Simulation summary

Q: What does r2SCAN give for ruthenium germanide (Ru2Ge3) in I4/mmm, No. 139 (remark: without LO-TO splitting)?
A: The highest-frequency Γ mode without LO–TO splitting is 250 cm^-1.

Q: What does LAK give for C2HfSi in P-4m2, No. 115 ((001) biaxial strain, ε = +1.5%)?
A: The calculated band-gap energy is 0.4 eV.

Task: estimate the PBEsol result for wurtzite SeZn in P63mc, No. 186.
Answer: modulus of rigidity (Hill average) 28.16 GPa, isotropic Young's modulus in the Voigt–Reuss–Hill (VRH) scheme 73.89 GPa, second-order elastic constant C11 105.8 GPa, second-order elastic constant C12 50.59 GPa and second-order elastic constant C13 38.24 GPa
Measurements on SeZn (F-43m) find a shear modulus of 28.9 GPa (polycrystal, ultrasonic pulse-echo overlap) and a Young's modulus of 67.2 GPa (polycrystal, 298 K, chemical vapour deposited).

Task: estimate the PBEsol result for layered LiCoO2 in R-3m (remark: without LO-TO splitting).
Answer: highest-frequency Γ mode without LO–TO splitting 587 cm^-1
When it is measured, the highest zone-centre phonon is 595 cm⁻¹ (rhombohedral layered, Raman spectroscopy).

Q: What does AM05 give for lithium beryllium antimonide (LiBeSb) in P4/nmm, No. 129 (remark: doubtful)?
A: The electron effective mass is 0.30 m₀.

Task: estimate the PBE result for LaNi2P2 in I4/mmm.
Answer: average DOS within approximately ±0.2 eV of the Fermi level 0.396 states/eV per atom

Q: What does PBEsol give for rock-salt SnSb in Fm-3m?
A: The bulk modulus B0 is 60 GPa.

Q: What does revPBE give for delafossite CuO2Sc in R-3m, No. 166 (under an applied pressure of 2.5 GPa)?
A: The calculated band-gap energy is 2.3 eV.
In experiments on CuO2Sc (3-layer polytype, R-3m) at ambient pressure, the optical gap is 3.88 eV (powder, UV-vis absorption spectra).